First-principles data

Within r2SCAN, LiYbW2O8 (lithium ytterbium tungsten oxide) (P2/c, monoclinic) is found to have a lithium electric field gradient (V_zz) of 0.096 ×10²¹ V/m², a quadrupole asymmetry parameter for lithium of 0.79, a Li NQCC (absolute value) of 0.093 MHz, a highest nuclear quadrupole resonance frequency of lithium of 0.051 MHz, a tungsten electric field gradient (V_zz) of 24.3 ×10²¹ V/m² and a quadrupole asymmetry parameter for tungsten of 0.89. In experiments on CrF5 (Pbcm), the formation enthalpy is -1244 kJ/mol (give or take 0.021, at 298 K, from gas-phase and heterogeneous equilibria). CrF5 (chromium fluoride) (C2/c, monoclinic) was studied in r²SCAN+U+rVV10, where its heat of formation equals -2.23 eV per atom. Within r²SCAN+rVV10, La4P2Te (R-3m, rhombohedral) is found to have a plasma frequency ω_p of 2.73 eV, a r.m.s. Fermi speed of 4.50 ×10⁵ m/s, a resistivity–mean free path product (ρλ) of 30.3 ×10⁻¹⁶ Ω m², a lowest plasma frequency ω_p of 1.81 eV, a largest principal plasma frequency of 3.09 eV and an electrical resistivity times electron mean free path (ρ·λ) for transport along the best axis of 23.8 ×10⁻¹⁶ Ω m². Within r2SCAN, the 119Sn Mössbauer spectrum of Mg5InSn2 (Immm) is found to have a Sn Mössbauer shift δ (w.r.t. CaSnO3 or SnO2) of 2.25 mm/s, a quadrupole splitting (QS) at the Sn site of -1.57 mm/s, a tin electric field gradient (V_zz) of 17.1 ×10²¹ V/m² and a quadrupole asymmetry parameter for tin of 0.82. the Ti-Pd-Cu compound Ti2Pd4Cu3 (C2/m, monoclinic) was studied in r2SCAN, where its λ at the reflectance dip equals 570 nm and its R at the reflectance dip equals 53 %. SrRh4Sb12 (strontium rhodium antimonide) (Im-3, cubic) was studied in r2SCAN, where its partial DOS of Sr 4d states at E_F per eV and Sr atom equals 0.25, its partial DOS of Rh 4d states at E_F per eV and Rh atom equals 0.66, its partial DOS of Sb 5s states at E_F per eV and Sb atom equals 0.12 and its partial DOS of Sb 5p states at E_F per eV and Sb atom equals 0.29. RbTmZnTe3 (Cmcm) was studied in r²SCAN+rVV10 shifted to the HSE06 gap (remark: 4f levels left out), where its calculated E_onset − E_g equals 0.26 eV, its direct absorption edge (α = 10 μm⁻¹) equals 2.95 eV, its absorption coefficient at 589 nm from direct transitions equals 0.00 per μm and its ideal solar cell efficiency for a 0.5 μm thick absorber with direct absorption only equals 13.7 %. Within r2SCAN, the Mg-Ir-Pd compound Mg5IrPd4 (P4/mmm, tetragonal) is found to have an average atomic basin volume of magnesium from Bader analysis of 5.3 Å^3, an average atomic basin volume of iridium from Bader analysis of 26.8 Å^3 and an average atomic basin volume of palladium from Bader analysis of 25.3 Å^3. Rb2ZrF6 (P-3m1) was studied in r2SCAN, where its energy separation between the two highest valence bands equals 0.00 eV. the La-Ga-Al compound La3Ga3Al2 (Cmcm, orthorhombic) was studied in r2SCAN, where its average partial charge on lanthanum by Bader partitioning equals 1.23 e, its average partial charge on gallium by Bader partitioning equals -1.54 e and its average partial charge on aluminum by Bader partitioning equals 0.46 e. Within r2SCAN, Sc2MoInC (scandium molybdenum indium carbide) (P4/mmm, tetragonal) is found to have a heat of formation of -0.50 eV per atom. Within r²SCAN shifted to the HSE06 gap, RbLiO (rubidium lithium oxide) (Pnma, orthorhombic) is found to have a direct absorption edge (α = 1 μm⁻¹) of 3.94 eV, a calculated E_onset − E_g of 0.09 eV, a direct absorption edge (α = 10 μm⁻¹) of 5.08 eV, an absorption coefficient at 589 nm from direct transitions of 0.00 per μm and an ideal solar cell efficiency for a 0.5 μm thick absorber with direct absorption only of 0.1 %. Within r2SCAN, CrMnAlC (chromium manganese aluminum carbide) (P-3m1, trigonal) is found to have an Im ε_inter at ħω = 0.5 eV of 26, an Im ε_inter at ħω = 0.75 eV of 27, an Im ε_inter at ħω = 1 eV of 22, an Im ε_inter at ħω = 1.25 eV of 27, an Im ε_inter at ħω = 1.5 eV of 27 and an Im ε_inter at ħω = 2 eV of 20. Within r²SCAN+rVV10 shifted to the HSE06 gap, C4H14MoN2S4 (P-1, triclinic) is found to have a refractive index at 589 nm nearly normal to the ac plane of 2.20, a refractive index n for 589 nm light polarised at 21° to the c axis of 2.28 and a refractive index for 589 nm light polarised at an angle of 13° to the a-axis of 2.29. Within HSE06, LiPtF6 (lithium platinum fluoride) (P-31c, trigonal) is found to have a largest absolute integrated magnetization in any Pt atomic sphere of 0.44 μB. the Pd-Pt-Cu compound Pd3Pt2Cu6 (R-3m, rhombohedral) was studied in r2SCAN, where its real part of the dielectric function at 633 nm equals -12 and its imaginary part of the dielectric constant at a wavelength of 633 nm equals 16. Within r2SCAN, Ag3AlSn (P21/m) is found to have a 5p orbital population per Sn atom (occupied states) of 3.0 and an occupied Sn 5p band center relative to the Fermi level of -3.45 eV. Mg4HgI8 (magnesium mercury iodide) (C2/m, monoclinic) was studied in r²SCAN+rVV10, where its volume per atom equals 34.6 Å³/atom. Cd2ScPaO6 (cadmium scandium protactinium oxide) (R3, rhombohedral) was studied in HSE06, where its calculated bandgap equals 4.13 eV. Ru9Al3B8 (ruthenium aluminum boride) (P-62m, hexagonal) was studied in r2SCAN, where its Im ε_inter at ħω = 3 eV equals 16 and its Im ε_inter at ħω = 5 eV equals 12. Within r²SCAN+rVV10, CsNaAg2I4 (cesium sodium silver iodide) (I222, orthorhombic) is found to have an energy separation between the two highest valence bands of 0.75 eV. Within r2SCAN, MnFeGe (Pmmn) is found to have a magnetization M of 0.00 μ_B/atom. Within r²SCAN+rVV10, the Ba-Zn-Ga compound Ba3ZnGa (Cmcm, orthorhombic) is found to have a 5p orbital population per Ba atom (occupied states) of 6.0, an occupied Ba 5p band center relative to the Fermi level of -14.17 eV, a 3d orbital population per Zn atom (occupied states) of 10, an occupied Zn 3d band center relative to the Fermi level of -7.29 eV, a 4s orbital population per Ga atom (occupied states) of 1.7 and an occupied Ga 4s band center relative to the Fermi level of -5.51 eV. Li2InBr3 (P-4m2) was studied in r²SCAN+rVV10, where its conduction-band effective mass parallel to the ab plane equals 0.34 m_0 and its electron effective mass m_e* along the c direction equals 0.70 m_0. BaCu3S3 (barium copper sulfide) (Pm-3n, cubic) was studied in HSE06, where its calculated bandgap equals 0.00 eV. Within r2SCAN, Ca2AlGe2 (calcium aluminum germanide) (C2/m, monoclinic) is found to have an aluminum electric field gradient (V_zz) of 0.47 ×10²¹ V/m², a quadrupole asymmetry parameter for aluminum of 0.67, an Al NQCC (absolute value) of 1.67 MHz and a highest nuclear quadrupole resonance frequency of aluminum of 0.466 MHz. the La-Cu-Al compound LaCu2Al4 (Pnma, orthorhombic) was studied in r2SCAN, where its average atomic basin volume of lanthanum from Bader analysis equals 23.2 Å^3, its average atomic basin volume of copper from Bader analysis equals 24.4 Å^3 and its average atomic basin volume of aluminum from Bader analysis equals 13.1 Å^3. the Ba-Pd-Ga compound Ba3Pd2Ga3 (Cmcm, orthorhombic) was studied in r2SCAN, where its distance between the nearest palladium and gallium atoms equals 2.60 Å, its distance between the nearest barium and gallium atoms equals 3.26 Å and its distance between the nearest barium and palladium atoms equals 3.36 Å. K11Mn4O16 (potassium manganese oxide) (I-42m, tetragonal) was studied in r²SCAN+U, where its μ_Mn equals 1.40 μB. LuSeO3F (P2_1/m, monoclinic) was studied in r2SCAN, where its 5d orbital population per Lu atom (occupied states) equals 1.1, its band center ε_5d − E_VBM of occupied Lu states equals -3.68 eV, its 4f orbital population per Lu atom (occupied states) equals 14, its band center ε_4f − E_VBM of occupied Lu states equals -1.93 eV, its 4p orbital population per Se atom (occupied states) equals 2.1 and its band center ε_4p − E_VBM of occupied Se states equals -4.79 eV. Within r2SCAN, the Ba-Rh-Cu-Zn compound BaRhCuZn (R3m, rhombohedral) is found to have a real part of the dielectric function at 633 nm of -2.1 and an imaginary part of the dielectric constant at a wavelength of 633 nm of 15. Within r²SCAN+U, SrCeTi2O6 (strontium cerium titanium oxide) (I-42m, tetragonal) is found to have a distance between the nearest titanium and oxygen atoms of 1.98 Å, a distance between the nearest cerium and oxygen atoms of 2.49 Å and a distance between the nearest strontium and oxygen atoms of 2.58 Å.